Calculated properties

Crystal & Symmetry & Case & Method & Remark & Result & experimental value \\
\hline
orthorhombic NbVMo2 & Imm2 & - & BEEF-vdW & - & calculated band gap 0.0 eV & - \\
trigonal Ba2CaS3 & P-3m1 & - & SCAN+rVV10 & - & volume 29 Å³/atom & - \\
tetragonal ordered Sn0.5Ge0.5O2 & I41md & - & optB88-vdW & - & volume 11 Å³/atom & - \\
1T-TaSe2 & P-3m1 & -0.8% uniaxial strain along [11-20] & BEEF-vdW & - & lowest optical phonon at the zone centre (negative if imaginary) 139.2 cm⁻¹ & - \\
tetragonal MgAg2SnS4 & P-42m & -1% biaxial strain in the (001) plane & DFT-r2SCAN & - & lowest optical phonon at the zone centre (negative if imaginary) 30.95 cm⁻¹ & - \\
monoclinic K2RbSc3S6 & Cm & - & DFT-r2SCAN & - & calculated band gap 2.2 eV & - \\
Ga2AlPAs2 & I-4m2 & at 1 GPa & GFN1-xTB (tight binding) & - & volume 22 Å³/atom & - \\
RhPt2Zn & Cmmm & -4.5% biaxial strain in the (001) plane, other dimensions held & DFT-HSE06 & without LO-TO splitting & highest zone-center phonon frequency 291 cm-1 & - \\
orthorhombic SiCN2 & Pmn21 & +2% biaxial strain in the (001) plane & r2SCAN+D3(BJ)-ATM & - & mean electronic relative permittivity 5.150; long-wavelength refractive index (mean over directions) 2.269 & - \\
tetragonal HfPtCu2 & P4/mmm & - & DFT-r2SCAN & - & formation energy -0.3 eV/atom & - \\
PbHg2MgTe4 & I-4 & - & DFT-PBEsol & - & mean electron effective mass 0.30 m_e & - \\
herzenbergite (tin monosulfide) & - & - & DFT-HSE06 & - & calculated smallest direct gap 1.737 eV & smallest direct gap = 1.39 eV (alpha-SnS, orthorhombic Pnma, single crystal, 27 K, spectroscopic ellipsometry) \\
trigonal cesium hafnium bromide (Cs2HfBr6) & P-3m1 & - & HSE06+BSE & - & binding energy of the lowest direct exciton 1.433 eV; energy of the lowest bright exciton 3.372 eV; refractive index at 589 nm with excitons 2.064 & - \\
alpha-NaFeO2-type SrHfN2 & - & - & DFT-PBEsol & - & volume 14 Å³/atom & - \\
orthorhombic TiMoGe2Si2 & F222 & - & DFT-r2SCAN & - & density of states within about 0.4 eV of the Fermi level 0.351 states/eV per atom; highest zone-centre vibration of the computed cell 396.9 cm⁻¹ & - \\
monoclinic SrCa2PbTeSe3 & Pm & - & DFT-PBEsol & - & static dielectric constant 21 & - \\
cubic YCd5 & F-43m & - & optPBE-vdW & - & calculated band gap 0.0 eV & - \\
trigonal NiPd2In3 & P-3m1 & - & SevenNet-0 (machine-learned potential) & without LO-TO splitting & highest zone-center phonon frequency 150 cm-1 & - \\
rhombohedral vanadium(III) sulfide (V2S3) & R-3c & - & PET-MAD-S 1.6 (machine-learned potential) & - & lowest optical phonon at the zone centre (negative if imaginary) 157.0 cm⁻¹ & - \\
tetragonal CaMgAu2Al & I-4m2 & - & PBEsol+D3 & - & density of states within about 0.2 eV of the Fermi level 0.480 states/eV per atom & - \\
cubic YAu2Al & Fm-3m & on the lattice of ZrAu2Al & DFT-r2SCAN & - & mean distance to the nearest neighbour 2.862 Å; mean distance from the Y site to its 8 nearest neighbours 2.862 Å & - \\
rhombohedral ordered In0.25Ga0.75P0.75As0.25 & R3m & - & DFT-HSE06 & - & calculated smallest direct gap 1.603 eV & - \\
orthorhombic lithium oxide (Li2O) & Pnma & +0.5% uniaxial strain along [010] & DFT-r2SCAN & - & energy relative to the unstrained cell 0.096 meV/atom; uniaxial stress, positive in tension 0.805 GPa & - \\
Ga2In5P7 & Imm2 & - & DFT (LDA) & doubtful: it includes the strain energy of another functional's geometry & formation energy -0.3 eV/atom & - \\
Cu2ZnSnSe4 & I-42m & +2% biaxial strain in the (110) plane, other dimensions held & PET-OMAD-S (machine-learned potential) & - & lowest optical phonon at the zone centre (negative if imaginary) 62.10 cm⁻¹ & - \\
Co2IrZn & P4/mmm & - & DFT-HSE06 & - & lowest optical phonon at the zone centre (negative if imaginary) 139.1 cm⁻¹ & - \\
tetragonal ordered Sn0.125Si0.875 & I-42m & at 2 GPa & DFT-PBEsol & without LO-TO splitting & highest zone-center phonon frequency 513 cm-1 & - \\
tetragonal Ba2CoAgC & P4/mmm & at 3 GPa & mBEEF & - & density of states within about 0.2 eV of the Fermi level 0.537 states/eV per atom & - \\
TiMo & Amm2 & - & DFT-r2SCAN & - & lattice constant a 4.433 Å; lattice constant b 6.412 Å; lattice constant c 8.965 Å; density 7.498 g/cm³; mean distance to the nearest neighbour 2.699 Å & - \\
monoclinic ordered Ta0.75Nb0.25Al & Pm & - & DFT-HSE06 & without LO-TO splitting & highest zone-center phonon frequency 356 cm-1 & - \\
monoclinic CdSbO2I & P21/m & - & DFT-r2SCAN & - & hole mass (harmonic mean over directions) 0.793 m_e; shear modulus (Hill average) 14.42 GPa; Young's modulus (Hill average) 39.75 GPa; Poisson's ratio (Hill average) 0.379; longitudinal speed of sound in a polycrystal 3.454 km/s & - \\
In2Al3As5 & I-4m2 & at 4 GPa & PET-MAD-S 1.6 (machine-learned potential) & - & lowest optical phonon at the zone centre (negative if imaginary) 46.78 cm⁻¹ & - \\